Compound; Space group; System; experiment; Method; Remark; Result
Ge3Si11; Imm2; -; -; PBE; -; direction-averaged hole mass m_h (harmonic mean) 0.194 m₀
cubic Laves phase CaAl2; -; external pressure of 1 GPa; -; LAK; -; DOS near E_F (about ±0.2 eV) 0.393 states/eV per atom
HfNb4C5; R-3m; (0001) biaxial strain, ε = +2.4%; -; PBEsol; doubtful; DOS near E_F (about ±0.2 eV) 0.242 states/eV per atom
SmMn2AlAs; I4mm; -; -; SevenNet-0 (machine-learned potential); -; lowest zone-centre optic mode frequency (negative when imaginary) 103.5 cm^-1
Mg2Zn3O5; Imm2; (010) biaxial strain, ε = +3.6%; -; MACE-MPA-0 (machine-learned potential); -; "strain energy per atom 20.79 meV per atom; mean in-plane normal stress in the tension-positive convention 7.259 GPa"
MoNbAl6; C2/m; -; -; PBEsol; -; DOS near E_F (about ±0.2 eV) 0.413 states/eV per atom
diamond-cubic Ge; Fd-3m; -; volume = 22.64 Å³/atom (298 K, diffraction); Tersoff (force field); -; volume per atom 22.6 Å³ per atom
Ga3PAs2; P3m1; -; -; PET-MAD-S 1.6 (machine-learned potential); without LO-TO splitting; highest phonon wavenumber at q = 0 (without LO–TO splitting) 348 cm^-1
Ni4Cu5Sn3; P3m1; -; -; SevenNet-0 (machine-learned potential); without LO-TO splitting; highest phonon wavenumber at q = 0 (without LO–TO splitting) 195 cm^-1
ilmenite NaSbO3; R-3; -; -; SevenNet-0+D3(BJ) (machine-learned potential); -; formation enthalpy -1.77 eV atom⁻¹
trigonal Te; -; -; band gap = 0.33 eV (0 K); revPBE+D3(BJ); -; calculated bandgap energy 0.00 eV
Cs3GaP2; C2/c; -; -; PBE+D3(BJ); -; CBM effective mass 0.33 m₀
Ge5SSe2Te2; Cm; ε_biax = -4.5% in the (001) plane, all other strains zero; -; PET-OMAD-S (machine-learned potential); -; "strain energy per atom 30.45 meV per atom; mean in-plane normal stress in the tension-positive convention -5.124 GPa"
HfWCN; Pmn21; -; -; PET-MAD-S 1.6 (machine-learned potential); -; "shear modulus (VRH average) 199.1 GPa; Young's modulus (Voigt–Reuss–Hill average) 485.6 GPa"
ZrTiO4; Cm; uniaxial [010] strain of -1.6%; unstrained ZrTiO4 (alloy, Pbcn): band gap = 3.65 eV (diffuse reflectance at room temperature); LDA; -; calculated lowest direct bandgap 3.300 eV
CdInTeSe; P4/mmm; -; -; PBEsol; -; "a-axis lattice constant 4.182 Å; c 5.834 Å; calculated density 7.059 g/cm3; ⟨d_NN⟩ 2.917 Å; shortest bond length from In to its first coordination sphere 2.917 Å; longest In bond length in the first coordination shell 2.957 Å"
Cu2GaAlO4; P2/m; external pressure of 7.5 GPa; -; PBE+D3; -; CBM effective mass 0.55 m₀
Sc4InN5; C2/m; uniaxial [010] strain of -1%; -; PET-MAD-S 1.6 (machine-learned potential); -; "strain energy per atom 1.349 meV per atom; uniaxial stress σ (positive in tension) -3.748 GPa"
Mg2TiGeO6; R3; -; -; rigid-ion Morse (force field); -; lowest zone-centre optic mode frequency (negative when imaginary) 188.7 cm^-1
NaMnBi; P4/nmm; (110) biaxial strain, ε = +1.5%; unstrained NaMnBi (PbFCl type, P4/nmm): ordered moment = 4.58 μB (for Mn, extrapolated to 0 K); PW91; -; maximum spin magnetic moment on a single atom 4.000 μ_B
MnSnN2; P3m1; (0001) biaxial strain, ε = -1.5%; -; rev-vdW-DF2; -; "maximum spin magnetic moment on a single atom 2.030 μ_B; strain energy per atom 5.459 meV per atom; mean in-plane normal stress in the tension-positive convention -3.640 GPa"
Cu5Sn3; P-6m2; -; -; SevenNet-l3i5 (machine-learned potential); -; volume per atom 17.1 Å³ per atom
VCoP2S6; C2; -; -; rVV10; -; "calculated density 3.132 g/cm3; ⟨d_NN⟩ 2.146 Å; a-axis lattice constant 5.876 Å; lattice constant b 10.36 Å; c 6.629 Å; β angle of the conventional unit cell 106.9 °"
La2MnCoGa2; P4/nmm; -; -; PBE; -; volume per atom 22.1 Å³ per atom